First-principles data

Within r²SCAN, Ba2SrVO5 in I4/mcm is found to have a largest local magnetic moment (spin contribution) of 0.900 μ_B. Within SCAN, CsKMnH6 in F-43m is found to have a largest local magnetic moment (spin contribution) of 3.040 μ_B. Within PBE+U, SrLaFe4O7 in C2 is found to have a largest local magnetic moment (spin contribution) of 3.950 μ_B. Within r²SCAN, CdMnTi2O6 in R-3 (R-3 order with 100% unlike pairs) is found to have a largest local magnetic moment (spin contribution) of 4.486 μ_B. CoSbO3 in P4mm (+1.6% biaxial strain in the (001) plane) was studied in LDA, where its largest local magnetic moment (spin contribution) equals 2.631 μ_B. Within rSCAN, AgAuReCl6 in R3 is found to have a largest local magnetic moment (spin contribution) of 2.219 μ_B. Mn3Co20B6 in Fm-3m was studied in PBE, where its largest local magnetic moment (spin contribution) equals 3.040 μ_B. Within r²SCAN, NaLaCo6O8 in Pm-3 is found to have a largest local magnetic moment (spin contribution) of 2.550 μ_B. Within r²SCAN, nickel metaphosphate in P-1 is found to have a largest local magnetic moment (spin contribution) of 1.676 μ_B. Within r²SCAN, Na14MnNiO9 in P3 is found to have a largest local magnetic moment (spin contribution) of 4.380 μ_B. Within LAK, Hf3VO8 in P-4m2 (at 6 GPa) is found to have a largest local magnetic moment (spin contribution) of 1.099 μ_B. YbMn2Sb2 in P-3m1 (-1% biaxial strain in the (0001) plane) was studied in r2SCAN+rVV10 (remark: 4f levels left out; 4f moments left out), where its largest local magnetic moment (spin contribution) equals 4.188 μ_B, its E(ε) − E(0) equals 1.632 meV/atom and its mean in-plane stress σ_∥ (positive = tensile) equals -1.037 GPa. When unstrained YbMn2Sb2 (trigonal CaAl2Si2-type, P-3m1) is measured, the ordered moment is 3.6 μB (for Mn, neutron diffraction).